Computed values

With MS2, we obtain for the (110) SnHfS₄ surface (space group Imma, no. 74) (10.4 Å thick film) a calculated smallest direct gap of 1.429 eV. Experimentally, CsI (Pm-3m) has a band gap of 6.14 eV (at 9 K, by three-photon spectroscopy, on a single crystal). With PBE+D3(BJ), we obtain for the (110) CsCl-type cesium iodide surface (space group Pm-3m, no. 221) (16.5 Å thick film) a calculated smallest direct gap of 3.348 eV.